Calculated properties

[PBE] tetragonal Ti2HfCN2 [I4/mmm, no. 139]: density of states within about 0.4 eV of the Fermi level = 0.369 states/eV per atom
[HSE06] monoclinic SnGeS2Se2 [Pm, no. 6]: computed smallest direct gap = 1.037 eV
[WC] tetragonal ordered PbS0.5Se0.5 [P4/mmm, no. 123], (110) slab, film thickness 12.0 Å (remark: doubtful: it includes the strain energy of another functional's geometry): surface energy = 0.23 J/m²
[PBEsol] rhombohedral Ca2N [R-3m, no. 166]: volume = 23.2 Å³ per atom [experimental value: volume = 24.02 Å³/atom (298 K, diffraction)]
[PBE+D3(BJ)] PbO-type FeTe, nanosheet, 3 layers thick: work function = 4.29 eV [experimental value: FeTe (P4/nmm): work function = 4.43 eV (film, 10 layers, (001) face, UPS)]
[r2SCAN+rVV10] TiSi, (100) thin film, ~7 Å thick, outermost Ti replaced by V: net moment = 0.43 μB per atom
[PBEsol] orthorhombic BaSrZr2O6 [Imm2, no. 44]: lattice constant a = 5.860 Å, lattice constant b = 8.240 Å, lattice constant c = 5.874 Å
[PBEsol] tetragonal LaPtGe [I41md, no. 109] (remark: doubtful: it includes the strain energy of another functional's geometry): energy of formation = -1.08 eV per atom
[LDA (VWN)] cubic ordered PbTe0.75S0.25 [Pm-3m, no. 221] (remark: doubtful: it includes the strain energy of another functional's geometry): energy of mixing from PbS and PbTe in the Fm-3m structure = 59.85 meV/atom
[r2SCAN] tetragonal In2GaAlN4 [I-4, no. 82], point defect Hg(Ga), substituted fraction x = 1/4 (remark: doubtful): computed widest gap near the Fermi level = 0.688 eV
[PBEsol] rhombohedral ordered Sc0.5Al0.5N [R-3m, no. 166], (11-20) slab, film thickness 7.6 Å: electron affinity = 3.08 eV
[PBEsol] TaNb2CN2 [Immm], (001) surface, 9.4 Å film: surface energy = 1.99 J/m²
[PBEsol] tetragonal ordered Sn0.2Si0.3Ge0.5 [I-4m2, no. 119], point defect Sb(Si) (site 2 of 2), substituted fraction x = 1/9: computed gap between filled and empty levels = 0.000 eV
[PBE] ordered GaTe0.5Se0.5, nanosheet (remark: doubtful): electron affinity = 4.34 eV
[PBEsol] monoclinic SnSi5Ge6 [Pm, no. 6], point defect Al(Si) (site 4 of 5), substituted fraction x = 1/10 (remark: doubtful: it includes the strain energy of another functional's geometry): substitution energy = 0.28 eV
[PBE0@PBE] hexagonal MoSSe [P-6m2, no. 187], point defect Mo(S) (q = 0), supercell size: 24 atoms: computed widest gap near the Fermi level = 1.362 eV, computed gap between filled and empty levels = 1.362 eV, net spin moment of the cell = 2 μB, largest spin moment on one atom = 1.675 μB [experimental value: MoSSe (P3m1): optical gap = 1.78 eV (film, 1 layer, 0 K, photoluminescence of the neutral exciton)]
[MACE-MPA-0 (machine-learned potential)] CsYO2 [P63/mmc], neutral O vacancy, 32-atom cell, from the pure elements: defect formation energy = 6.12 eV
[r2SCAN] tetragonal LaNiBN [P4/nmm, no. 129], (100) slab, film thickness 3.7 Å: density of states within about 0.2 eV of the Fermi level = 0.519 states/eV per atom
[PBEsol] orthorhombic ordered Ta0.25Nb0.75N [Imm2, no. 44], (100) slab, film thickness 5.9 Å: density of states within about 0.2 eV of the Fermi level = 0.657 states/eV per atom
[r2SCAN] elpasolite K2NaAlF6, point defect Mg(Na), substituted fraction x = 1/4 (remark: doubtful): net spin moment of the cell = 0.406 μB, largest spin moment on one atom = 0.030 μB
[LDA] trigonal GeSSe [P3m1, no. 156], nanosheet, 3 layers thick (remark: doubtful): work function = 5.75 eV
[LDA] rhombohedral CuGaGe2O6 [R3, no. 146], point defect Sb(Ge) (site 1 of 2), substituted fraction x = 1/8: lattice constant a = 5.022 Å, lattice constant c = 13.32 Å, mean distance from the doped site to its 6 nearest neighbours = 2.104 Å, change in volume per atom = 3.595 %
[PET-MAD-S 1.6 (machine-learned potential)] orthorhombic ThPd [Pnma, no. 62] (remark: without LO-TO splitting): top optical phonon = 135 cm⁻¹
[PBEsol+U] rhombohedral BiFeO3: largest spin moment on one atom = 4.178 μB [experimental value: ordered moment = 3.9 μB (for Fe, give or take 0.2, including the spin that spreads onto neighbouring oxygen, at 5 K, by inelastic neutron scattering, on a single crystal)]
[r2SCAN] orthorhombic Sr2PdO3 [Immm, no. 71], point defect N(O) (next to 1 Pd), substituted fraction x = 1/15: substitution energy = 4.49 eV
[r2SCAN] AlB2-type CrB2 [P6/mmm, no. 191], (11-20) slab, film thickness 4.4 Å (remark: doubtful): work function = 5.70 eV [experimental value: CrB2 (P6/mmm): work function = 3.2 eV (298 K)]
[PBEsol] monoclinic In4GaAlN6 [Cm, no. 8] (remark: doubtful): static permittivity = 14.3
[LDA] monoclinic Fe3Ni2Au3 [P2/m, no. 10] (remark: doubtful: the cell and its end members may not have kept one structure): energy of mixing from Fe3Ni5 and Fe3Au5 in the P2/m structure = 12.62 meV/atom
[PBE] double perovskite Sr2CoReO6 (remark: not the ground state): net moment = 0.20 μB per atom
[PBE] orthorhombic Co3Pd [Pmmm, no. 47]: net moment = 1.38 μB per atom
[PBEsol] tetragonal Th3Ge2 [P4/mbm, no. 127], (101) slab, film thickness 7.3 Å: density of states within about 0.2 eV of the Fermi level = 0.916 states/eV per atom
[rev-vdW-DF2] Tl4O3 [P21/m], sheet, 1 layer: computed band gap = 1.13 eV